Computed values

DFT-PBEsol gives LiLa2AuO2S2 in P-4m2 (remark: doubtful) a CBM effective mass of 0.33 m0.
rMS-RPBEl predicts that Ca2Pd2Zn in Immm (+1.8% shear strain between [010] and [100]) has an electronic density of states near the Fermi level (within about 0.2 eV) of 0.398 states/eV per atom.
DFT-r2SCAN predicts that CrFe2Cu in I4/mmm (remark: doubtful) has a bulk modulus B of 136 GPa.
PBEsol+D3 gives C20H10N2 in P-1 (at 3 GPa) a reciprocal of the direction-averaged inverse hole effective mass of 2.167 m0.
DFT-PBEsol gives CsNa2Bi in R3m a cell volume per atom of 43.6 Å³ per atom.
EAM (force field) gives WPt7 in I4/mmm an elastic constant C44 of 65.24 GPa, a Poisson's ratio (Voigt–Reuss–Hill average) of 0.408, a longitudinal sound speed in the polycrystalline material of 3.822 km/s, a polycrystalline transverse sound velocity of 1.505 km/s and an elastic Debye temperature θ_D of 204.1 K.
WC predicts that β-molybdenum digermanide in I4/mmm (+2.4% biaxial strain in the (100) plane) has a cell volume per atom of 15.4 Å³ per atom. Experiment gives unstrained MoGe2 (Pnma) a volume of 15.65 Å³/atom (diffraction).
DFT-HSE06 predicts that CdHgGe2P3As in P1 has a calculated minimum direct energy gap of 0.959 eV and an optical transition energy (median) of 4.005 eV.
PBEsol+D3 predicts that Ga2Te2S3 in C2/m (remark: doubtful: it relaxed to a cell whose proportions differ from the given one's by over 8%) has a heat of formation of -0.42 eV atom⁻¹.
DFT-PBEsol gives NbRu2In in Fm-3m an electronic density of states near the Fermi level (within about 0.2 eV) of 0.108 states/eV per atom, a shear modulus (VRH average) of 105.5 GPa, a Young's modulus E in the Hill approximation of 275.3 GPa, an elastic constant C11 of 364.4 GPa, an elastic constant C12 of 170.7 GPa and an elastic constant C44 of 111.7 GPa.
MACE-MPA-0 (machine-learned potential) predicts that Nb3Co in P4/mmm has a shear modulus (VRH average) of 54.10 GPa, a Young's modulus E in the Hill approximation of 148.7 GPa, an elastic constant C11 of 276.1 GPa, an elastic constant C12 of 167.8 GPa, an elastic constant C13 of 155.4 GPa and an elastic constant C33 of 270.4 GPa.
AK13 predicts that beta-lead(II) oxide in Pbcm has an optical transition energy (median) of 6.053 eV.
PET-OMat-S (machine-learned potential) predicts that FePdNi in Cmcm (remark: without LO-TO splitting) has a top zone-centre optical mode of 262 cm⁻¹.
DFT-PBEsol predicts that YRu2Cd3 in P6/mmm (at 20 GPa) has a cell volume per atom of 17.1 Å³ per atom.
DFT-PBEsol gives cadmium metagermanate (CdGeO3) in R3c (on the lattice of ZnGeO3) an optical transition energy (median) of 9.781 eV.
rMS-RPBEl predicts that MnBAsO in Pmc21 (at 12 GPa) has a calculated E_gap of 0.00 eV.